First-principles data

Al<sub>3</sub>GaO<sub>6</sub> in R-3, no. 148, (11-20) facet, 9.7 Å film | PBE0@PBE | calculated band gap 5.69 eV [experiment: Al3GaO6 (alloy, R-3c): band gap 7.88 eV (film, XPS energy-loss onset)]
InS in R3m | PBE+D3(BJ) | calculated band gap 0.70 eV [experiment: InS (orthorhombic, Pnnm): band gap 1.9 eV]
Ba<sub>2</sub>Cl<sub>2</sub>PRb in P-6m2, no. 187, (11-20) facet, 4.5 Å film | PBE0@PBE | calculated band gap 2.45 eV
α-BeCl<sub>2</sub> | r2SCAN+rVV10 | calculated band gap 7.00 eV
CHfNZr in P3m1, no. 156, (11-20) facet, 6.4 Å film | PBE | calculated band gap 0.00 eV
α-CdO<sub>4</sub>S | PBE | calculated band gap 3.04 eV
In<sub>3</sub>P<sub>2</sub>Sb in Imm2, no. 44, (010) facet, 12.9 Å film | AM05 | calculated band gap 0.62 eV
BP, (110) film, about 11 Å thick, with As for the outermost P | r2SCAN+rVV10 | calculated band gap 0.59 eV
Al<sub>4</sub>As<sub>2</sub>InP<sub>3</sub> in Imm2, no. 44 | PBEsol | calculated band gap 1.19 eV
C<sub>5</sub>GePbSi<sub>3</sub> in R3m, no. 160 | HSE06 | calculated band gap 0.86 eV
Hf<sub>2</sub>S<sub>6</sub>Zr in R-3, no. 148, sheet, 2 layers | optB88-vdW | calculated band gap 1.23 eV
Br<sub>2</sub>Na<sub>4</sub>O in I4/mmm, no. 139 | HSE06@PBE | calculated band gap 3.81 eV
Al<sub>2</sub>GaInSb<sub>4</sub> in P-42m, no. 111 | HSE06@PBE | calculated band gap 0.89 eV
GaInSe<sub>2</sub> in Cm, no. 8, sheet, 2 layers | HSE06@PBE | calculated band gap 1.95 eV
O<sub>2</sub>Pt in P6<sub>3</sub>mc, no. 186, sheet, 2 layers | PBE+D3(BJ) | calculated band gap 1.52 eV [experiment: O2Pt (P-3m1): band gap 1.8 eV (nanostructure, quoted from Jin et al.)]
Ag<sub>2</sub>NbO<sub>6</sub>Ta in C2, no. 5 | PBE | calculated band gap 1.52 eV
1T-Se<sub>2</sub>Sn in P-3m1, no. 164, sheet, 4 layers | LDA | calculated band gap 0.44 eV [experiment: Se2Sn (P-3m1): band gap 1.0 eV (n-type)]
beta-AlNi, (110) facet, 14.3 Å film | PBEsol | calculated band gap 0.00 eV [experiment: bulk AlNi (CsCl structure, Pm-3m): band gap 0 eV (metallic, no gap)]
zinc-blende SeZn | HSE06@PBE | calculated band gap 2.53 eV [experiment: band gap 2.58 eV (298 K, direct)]
AlAs<sub>5</sub>Ga<sub>2</sub>In<sub>2</sub> in R3m, no. 160, (11-20) facet, 8.4 Å film | HSEsol | calculated band gap 1.67 eV
N<sub>3</sub>Ta<sub>2</sub>V in P-62m, no. 189, (10-11) facet, 7.2 Å film | PBE | calculated band gap 0.00 eV
MgTe<sub>2</sub>Zn in Pmn2<sub>1</sub>, no. 31, (100) facet, 8.9 Å film | HSE06 | calculated band gap 3.11 eV
MgZnO2 in P-6m2 | r²SCAN | calculated band gap 1.79 eV [experiment: MgZnO2 (alloy, P63mc): band gap 4.5 eV (film)]
GeO<sub>4</sub>Sn in Cmmm, no. 65, (010) facet, 9.8 Å film | HSE06@PBE | calculated band gap 2.45 eV
Pb<sub>2</sub>SnSr in P4/mmm, no. 123 | SCAN | calculated band gap 0.00 eV
BiInSe3 in R3m, sheet, 2 layers | LDA | calculated band gap 0.73 eV [experiment: BiInSe3 (alloy, R-3m): band gap 0.85 eV (film, optical)]
ilmenite-type O<sub>3</sub>SnZn | HSE06@PBE | calculated band gap 3.00 eV [experiment: band gap 3.7 eV (powder, optical absorption)]
W2MoS3Se3 in Cm | HSE06@PBE | calculated band gap 1.28 eV
ScInGa4Al6N12 in P1 | LDA | calculated band gap 2.74 eV
AlGaN<sub>2</sub> in P3m1, no. 156, (11-20) facet, 9.5 Å film | HSE06@PBE | calculated band gap 3.47 eV
1T-NbSe<sub>2</sub>, sheet, 4 layers | PBE+D3(BJ) | calculated band gap 0.00 eV [experiment: bulk NbSe2 (P63/mmc): band gap 0 eV (a metal, no gap)]
Cd2Al5 in I4/mmm, (100) surface, 4.4 Å film | PBEsol | calculated band gap 0.00 eV